DFT results

Cr$_9$Si$_2$O$_{15}$(CH$_3$)$_2$(BO$_3$) [P$\bar{1}$, no. 2] was studied in r2SCAN+U+rVV10, where its largest atom-resolved magnetic moment equals 2.38 μB, its magnetization equals 0.00 T and its energy by which FM order is favored over the best competing order equals -89 meV per magnetic atom. Within r2SCAN, Gd$_3$Bi$_5$O$_{12}$ [I$\bar{4}$3m, no. 217] (remark: the magnetic order is undecided) is found to have a largest atom-resolved magnetic moment of 6.86 μB, a magnetization of 0.24 T and an energy by which FM order is favored over the best competing order of -1 meV per magnetic atom. Ni2FeS3 [Imm2] was studied in r2SCAN, where its largest atom-resolved magnetic moment equals 3.24 μB, its magnetization equals 0.24 T, its magnitude of the spin polarization at the Fermi level equals 51 % and its energy by which FM order is favored over the best competing order equals 30.6 meV per magnetic atom. Within r2SCAN+U, K$_2$Ni$_2$Si$_2$O$_7$ [P$\bar{3}$1m, no. 162] is found to have a largest atom-resolved magnetic moment of 1.73 μB, a magnetization of 0.00 T and an energy by which FM order is favored over the best competing order of -3 meV per magnetic atom. 1T-MnO$_2$ was studied in r2SCAN+U, where its largest atom-resolved magnetic moment equals 2.71 μB, its magnetization equals 1.05 T and its energy by which FM order is favored over the best competing order equals 1 meV per magnetic atom. When MnO2 (P42/mnm) is measured, the ordered moment is 2.34 μB (for Mn). Within r2SCAN+U, triclinic LaMn₂AuTe₂O₁₂ [P-1, triclinic] is found to have a largest atom-resolved magnetic moment of 3.25 μB, a magnetization of 0.00 T and an energy by which FM order is favored over the best competing order of -8 meV per magnetic atom. Within r2SCAN+U, Ti$_2$VO$_6$ [P4$_2$/mnm, no. 136] is found to have a largest atom-resolved magnetic moment of 0.81 μB, a magnetization of 0.00 T and an energy by which FM order is favored over the best competing order of -2 meV per magnetic atom. YMgCo$_4$ [F$\bar{4}$3m, no. 216] was studied in r2SCAN, where its largest atom-resolved magnetic moment equals 1.72 μB, its magnetization equals 0.75 T, its magnitude of the spin polarization at the Fermi level equals 65 % and its energy by which FM order is favored over the best competing order equals 63.6 meV per magnetic atom. In experiments on YMgCo4 (F-43m), the ordered moment is 1 μB (for Co, spontaneous magnetization per Co atom). Sr$_3$Bi$_4$O$_{13}$ [R3m, no. 160] was studied in vdW-DF-cx (remark: the magnetic order is undecided), where its largest atom-resolved magnetic moment equals 0.21 μB, its magnetization equals 0.01 T, its magnitude of the spin polarization at the Fermi level equals 86 % and its energy by which FM order is favored over the best competing order equals 1 meV per magnetic atom. Within r2SCAN, Ce8Pt2ZrO20 [Cmmm] is found to have a largest atom-resolved magnetic moment of 0.12 μB, a magnetization of 0.02 T, a magnitude of the spin polarization at the Fermi level of 84 % and an energy by which FM order is favored over the best competing order of 4.6 meV per magnetic atom. V$_5$S$_8$ [C2/m, no. 12] was studied in r2SCAN (remark: the magnetic order is undecided), where its largest atom-resolved magnetic moment equals 1.57 μB, its magnetization equals 0.06 T and its magnitude of the spin polarization at the Fermi level equals 4 %. In the lab, it shows an ordered moment of 1.5 μB (for V, neutron diffraction). FePt$_2$Zn [P4/mmm, no. 123] was studied in r2SCAN, where its largest atom-resolved magnetic moment equals 3.35 μB, its magnetization equals 0.77 T, its magnitude of the spin polarization at the Fermi level equals 39 % and its energy by which FM order is favored over the best competing order equals 45 meV per magnetic atom. Within r2SCAN+U, Sc$_{16}$W$_7$O$_{46}$ [C2/m, no. 12] (remark: the magnetic order is undecided) is found to have a largest atom-resolved magnetic moment of 0.45 μB, a magnetization of 0.03 T and an energy by which FM order is favored over the best competing order of 0.0 meV per magnetic atom. Within r2SCAN+U+rVV10, Sr$_5$CuO$_3$(O$_2$)$_3$ [P2/c, no. 13] is found to have a largest atom-resolved magnetic moment of 0.52 μB, a magnetization of 0.00 T and an energy by which FM order is favored over the best competing order of -170 meV per magnetic atom. Within r2SCAN, FeNi2Zn [Fm-3m] is found to have a largest atom-resolved magnetic moment of 3.16 μB, a magnetization of 1.08 T, a magnitude of the spin polarization at the Fermi level of 68 % and an energy by which FM order is favored over the best competing order of 13 meV per magnetic atom. Within r2SCAN+U, TlAl$_7$Cr$_7$HfSb$_8$O$_{48}$ [C2, no. 5] (remark: the magnetic order is undecided) is found to have a largest atom-resolved magnetic moment of 1.80 μB, a magnetization of 0.22 T and an energy by which FM order is favored over the best competing order of 0.0 meV per magnetic atom. Mn5Al8 [I4/m] was studied in r2SCAN, where its largest atom-resolved magnetic moment equals 2.97 μB, its magnetization equals 0.89 T, its magnitude of the spin polarization at the Fermi level equals 38 % and its energy by which FM order is favored over the best competing order equals 18 meV per magnetic atom. Mg$_3$Ni$_4$ScTi$_8$O$_{24}$ [R$\bar{3}$, no. 148] was studied in r2SCAN (remark: the magnetic order is undecided), where its largest atom-resolved magnetic moment equals 1.62 μB, its magnetization equals 0.09 T and its energy by which FM order is favored over the best competing order equals -5 meV per magnetic atom. Within r2SCAN+U+rVV10, Cu2NiO4 [C2/c] is found to have a largest atom-resolved magnetic moment of 1.68 μB, a magnetization of 0.00 T and an energy by which FM order is favored over the best competing order of -12 meV per magnetic atom. Within r2SCAN, NiFe$_2$AsTe$_2$ [Cmcm, no. 63] is found to have a largest atom-resolved magnetic moment of 2.89 μB, a magnetization of 0.00 T, a magnitude of the spin polarization at the Fermi level of 0.00 % and an energy by which FM order is favored over the best competing order of -91 meV per magnetic atom. Within r2SCAN, Heusler Co$_2$FeSi is found to have a largest atom-resolved magnetic moment of 3.10 μB, a magnetization of 1.59 T, a magnitude of the spin polarization at the Fermi level of 71 % and an energy by which FM order is favored over the best competing order of 185 meV per magnetic atom. In the lab, it shows an ordered moment of 2.6 μB (L2_1 full Heusler, for Fe, 300 K, XMCD at L2) and a saturation magnetisation of 1.508 T (L21). Within r2SCAN+U, Ag$_2$Ni$_2$Mo$_3$O$_{12}$ [P2$_1$2$_1$2$_1$, no. 19] (remark: the magnetic order is undecided) is found to have a largest atom-resolved magnetic moment of 1.70 μB, a magnetization of 0.00 T and an energy by which FM order is favored over the best competing order of -2 meV per magnetic atom. CaGe$_{38}$TcTe$_8$Se$_{32}$ [P1, no. 1] was studied in r2SCAN (remark: the magnetic order is undecided), where its largest atom-resolved magnetic moment equals 3.51 μB, its magnetization equals 0.03 T and its energy by which FM order is favored over the best competing order equals 0.0 meV per magnetic atom. Ag$_6$BiO$_8$(CO$_3$) [R3m, no. 160] was studied in r2SCAN+rVV10 (remark: the magnetic order is undecided), where its largest atom-resolved magnetic moment equals 0.08 μB, its magnetization equals 0.03 T and its magnitude of the spin polarization at the Fermi level equals 17 %.